[r²SCAN+rVV10] ZrRuSe [F-43m]: V/N = 18.6 Å3/atom
[r²SCAN+rVV10] Au3 Nb1 Te4 [P-43m, No. 215]: V/N = 29.9 Å3/atom
[r2SCAN] ScNb2MoC3H [P3m1, No. 156]: V/N = 11.1 Å3/atom
[vdW-DF-cx] Ga2 Se3 [Cmc21, No. 36]: V/N = 24.4 Å3/atom; vs measured: Ga2 Se3 (Cc): volume = 24.56 Å³/atom (diffraction)
[r2SCAN] Al1 P5 Sc4 [I4/m, No. 87]: V/N = 18.4 Å3/atom
[r2SCAN] Li5Mn3As4 [P-43m]: V/N = 17.9 Å3/atom
[HSE06+D3] B1 S1 [P63/mmc, No. 194]: V/N = 13.2 Å3/atom
[r²SCAN+rVV10] As1 Ir1 Te1 [P213, No. 198]: V/N = 19.7 Å3/atom
[r2SCAN] Ca5Y3Cu8O16 [P4/mmm]: V/N = 11.7 Å3/atom
[r2SCAN] In1 Nb1 O6 Ti1 [P42nm, No. 102]: V/N = 11.6 Å3/atom
[r2SCAN] O8 Pd3 Sn1 [C2/m, No. 12]: V/N = 16.5 Å3/atom
[r2SCAN] Ge1 Sn8 [P1, No. 1]: V/N = 36.4 Å3/atom
[HSE06] WOs2Zn [Fm-3m]: V/N = 14.3 Å3/atom
[HSE06] stannite Cu2ZnSiTe4 [I-42m, No. 121]: V/N = 26.9 Å3/atom
[r2SCAN] Ag1 Li1 Mn1 [P4/nmm, No. 129]: V/N = 16.0 Å3/atom
[r2SCAN] Ca1 N1 Ni1 [P42/mmc, No. 131]: V/N = 14.6 Å3/atom; vs measured: volume = 14.98 Å³/atom (diffraction)
[r2SCAN] P4 Sn1 Zn4 [P-4m2, No. 115]: V/N = 20.1 Å3/atom
[r2SCAN] Au1 Ga2 Li1 [Fm-3m, No. 225]: V/N = 15.7 Å3/atom
[r2SCAN] Tl3GeO6 [Cmc21]: V/N = 14.2 Å3/atom
[HSE06+D3] Cs2 Pt1 [P63/mmc, No. 194]: V/N = 41.5 Å3/atom
[r²SCAN+rVV10] SrSn2S3 [Imm2]: V/N = 25.8 Å3/atom
[r2SCAN] ordered Mg0.2Zn0.8O [Cmc21, No. 36]: V/N = 11.8 Å3/atom
[r2SCAN] Cs3KO [P63/mmc]: V/N = 55.8 Å3/atom
[r2SCAN] In3 O14 Sb2 Y3 [C2/m, No. 12]: V/N = 12.7 Å3/atom